Lattice constant c, by material and method

### GdSF (P4/nmm)
| source | value | notes |
|---|---|---|
| experiment | 6.861 Å | powder X-ray diffraction |
| experiment | 6.85 Å | PbFCl type, X-ray powder diffraction |
| experiment | 6.853 Å | diffraction |
| experiment | 6.852 Å | single crystal, 293 K, single-crystal X-ray diffraction |
| GGA-PBEsol | 6.809 Å | calculated |

### TbNi2P2 (I4/mmm)
| source | value | notes |
|---|---|---|
| experiment | 9.361 Å | - |
| GGA-PBEsol | 9.389 Å | calculated |

### LaAgTiO4 (P4/nmm)
| source | value | notes |
|---|---|---|
| experiment | 13.275 Å | diffraction |
| HSE | 13.15 Å | calculated |

### Cs3Sb2Br9 (P-3m1)
| source | value | notes |
|---|---|---|
| experiment | 9.712 Å | layered vacancy-ordered perovskite, 300 K, powder XRD |
| experiment | 9.699 Å | trigonal layered halide perovskite, synchrotron powder XRD |
| experiment | 9.716 Å | diffraction |
| PBE0 | 9.859 Å | calculated |
| GGA-PBEsol | 9.653 Å | calculated |
| DFT-LDA | 9.456 Å | calculated |
| HSE | 9.858 Å | calculated |
| GGA-PBE | 9.958 Å | calculated |

### CoB2SnO6 (R-3)
| source | value | notes |
|---|---|---|
| experiment | 14.911 Å | 300 K, powder X-ray diffraction |
| PBE+U | 15.12 Å | calculated |
| r²SCAN | 14.88 Å | calculated |

### 57R-SiC
| source | value | notes |
|---|---|---|
| experiment | 129 Å | 51R |
| experiment | 128.43 Å | 51R |
| GGA-PBE | 144.2 Å | calculated |
| GGA-PBEsol | 143.6 Å | calculated |

### CsAlMo2O8 (P-3m1)
| source | value | notes |
|---|---|---|
| experiment | 8.037 Å | 295 K |
| GGA-PBEsol | 7.974 Å | calculated |
| HSE | 8.356 Å | calculated |

### KZn4P3 (R-3m)
| source | value | notes |
|---|---|---|
| experiment | 34.184 Å | 200 K, diffraction |
| r²SCAN | 34.22 Å | calculated |
| GGA-PBEsol | 33.66 Å | calculated |
| HSE | 34.43 Å | calculated |

### Li2ZrF6 (P-31m)
| source | value | notes |
|---|---|---|
| experiment | 4.658 Å | hexagonal |
| experiment | 4.66 Å | - |
| GGA-PBEsol | 4.637 Å | calculated |
| HSE | 4.66 Å | calculated |
| r2SCAN+D3 | 4.626 Å | calculated |
| r²SCAN | 4.641 Å | calculated |
| PBE0 | 4.659 Å | calculated |

### chalcopyrite MgSiAs2 (I-42d)
| source | value | notes |
|---|---|---|
| experiment | 10.6 Å | - |
| HSE | 10.69 Å | calculated |
| GGA-PBE | 10.82 Å | calculated |
| GGA-PBEsol | 10.62 Å | calculated |
| r²SCAN | 10.7 Å | calculated |

### ZnPbF6 (R-3)
| source | value | notes |
|---|---|---|
| experiment | 14.15 Å | - |
| HSE | 14.19 Å | calculated |
| GGA-PBEsol | 14.24 Å | calculated |
| r²SCAN | 14.32 Å | calculated |

### UOs3B2 (P6/mmm)
| source | value | notes |
|---|---|---|
| experiment | 2.976 Å | diffraction |
| GGA-PBEsol | 2.947 Å | calculated |